Calculated properties

Q: What does SOGGA11 give for a neutral H interstitial (H_i) in Sr4HfO6 in R-3c (44 atoms per supercell)?
A: The largest spin moment on one atom is 0.073 μB.

Q: What does r2SCAN meta-GGA give for a neutral O vacancy (V_O) (site 3 of 8) in HfTiSi2O8 in Cm (36 atoms per supercell) (remark: doubtful: differences from other cells or methods may come from unequal k-meshes, smearings or other settings)?
A: The largest spin moment on one atom is 0.843 μB.

Q: What does r2SCAN meta-GGA give for substitutional In on the W site (In_W) in a sheet of WMoSSe3 (on 1 of 6 sublattice sites)?
A: The largest spin moment on one atom is 0.483 μB.

Q: What does r2SCAN meta-GGA give for SrVSi2O7 in P21/m?
A: The largest spin moment on one atom is 0.782 μB.

Task: estimate the r2SCAN+rVV10 result for the (11-20) surface of BaOsF6 in R-3m (11.3 Å slab).
Answer: largest spin moment on one atom 1.183 μB

Task: estimate the v2-sregTM result for VCdI4 in C2/m.
Answer: largest spin moment on one atom 2.590 μB

Task: estimate the r2SCAN+rVV10 result for the (11-20) surface of TlMnSbI6 in P312 (15.0 Å slab).
Answer: largest spin moment on one atom 4.619 μB

Task: estimate the DFT (PBEsol) result for Ag2B2MnO6 in R-3.
Answer: largest spin moment on one atom 2.706 μB

Q: What does HSE06 hybrid DFT give for hexagonal samarium oxide in P-3m1?
A: The largest spin moment on one atom is 4.912 μB.

Q: What does PBEsol+SOC give for CsGdCdSe3 in Cmcm (remark: doubtful)?
A: The largest spin moment on one atom is 6.715 μB and the largest orbital moment on one atom, in size is 0.046 μB.

Task: estimate the DFT (PBEsol) result for the (110) surface of CsCl-type ScCo (10.9 Å slab).
Answer: largest spin moment on one atom 0.000 μB

Task: estimate the r2SCAN+D3(BJ) result for a free-standing 2D crystal of neptunyl fluoride (NpO2F2) in R-3m (1-layer slab).
Answer: largest spin moment on one atom 0.750 μB

Task: estimate the DFT (PBEsol) result for ilmenite NiTiO3 in R-3.
Answer: largest spin moment on one atom 1.517 μB and median energy of the optical transitions 3.971 eV
Measurements on NiTiO3 (R-3) find an ordered moment of 2.25 μB (powder, for Ni, neutron diffraction).

Q: What does PBEsol+SOC give for a (0001) film of CrCo3 (about 8 Å thick, with Ir for the outermost Co) (remark: doubtful)?
A: The largest spin moment on one atom is 0.448 μB.

Q: What does DFT (PBEsol) give for the (001) surface of CuZn2P2O8 in P-1 (6.1 Å film)?
A: The largest spin moment on one atom is 0.602 μB.

Q: What does HLE16 give for NaNpCO5 in Pmn21?
A: The largest spin moment on one atom is 2.542 μB.

Q: What does HSE03 give for the (110) surface of Ni2Ge3O8 in C2/m (14.6 Å slab)?
A: The largest spin moment on one atom is 1.741 μB.

Task: estimate the AM05 result for BaMnZnF6 in P312.
Answer: largest spin moment on one atom 4.592 μB

Task: estimate the DFT (PBEsol) result for the (11-20) surface of KUF6 in R-3 (11.5 Å film).
Answer: largest spin moment on one atom 0.834 μB

Task: estimate the DFT (PBEsol) result for the (11-20) surface of TbTlSe2 in R-3m (6.2 Å slab).
Answer: largest spin moment on one atom 5.898 μB

Q: What does r2SCAN meta-GGA give for neutral antisite Ti on the Na sublattice (Ti_Na) in sodium hexafluorotitanate (Na2TiF6) in P-31m (27 atoms per supercell) (remark: doubtful: the run may have ended in a false, metastable or unconverged electronic or spin state)?
A: The largest spin moment on one atom is 0.896 μB.

Task: estimate the DFT (PBEsol) result for cubic perovskite KUO3.
Answer: largest spin moment on one atom 0.841 μB
Experiment gives it an ordered moment of 0.2 μB (for U, roughly, at a low temperature, by neutron diffraction, on a powder).

Task: estimate the DFT (PBEsol) result for a neutral As vacancy (V_As) in Yb4Rh7As6 in Im-3m (34 atoms per supercell).
Answer: largest spin moment on one atom 0.221 μB

Task: estimate the DFT (PBEsol) result for Cs2RbFeF6 in Fm-3m.
Answer: largest spin moment on one atom 4.040 μB

Q: What does r2SCAN meta-GGA give for MoGe11N16 in P2/m?
A: The largest spin moment on one atom is 1.237 μB.

Q: What does HSE06+D3(BJ) give for a sheet of VSn2S4Se2 in C2/m (1 layer)?
A: The largest spin moment on one atom is 1.092 μB.

Q: What does r2SCAN meta-GGA give for Sr2CoReO6 in P21/c (remark: not the ground state)?
A: The largest spin moment on one atom is 2.568 μB.

Task: estimate the r2SCAN meta-GGA result for the (010) surface of MnFe3Co in Imm2 (3.5 Å slab) (remark: doubtful: the result may owe much to the strain of another method's geometry).
Answer: largest spin moment on one atom 3.793 μB

Task: estimate the MS-PBEl result for the (10-10) surface of LiTl2TiCl6 in P-3m1 (5.9 Å film).
Answer: largest spin moment on one atom 0.896 μB

Task: estimate the HSE06 hybrid DFT result for Ag substituting for Cu in LaCu2O4 in I41/a (1 in 8) (remark: doubtful: the cells may differ in a second way, such as a distortion that only some of them made, so their differences needn't come from the stated change).
Answer: largest spin moment on one atom 0.704 μB

Task: estimate the N12 result for CuSeO4 in C2/c.
Answer: largest spin moment on one atom 0.569 μB
Experimentally, CuSeO4 (Pnma) has an ordered moment of 0.9 μB (for Cu, give or take 0.1, at 7.2 K, by neutron diffraction, on a powder).

Task: estimate the HISS result for the (10-11) surface of SrMn2F6 in P-31m (7.0 Å film) (remark: doubtful: the result may have an error that comes from the set-up or the analysis).
Answer: largest spin moment on one atom 4.424 μB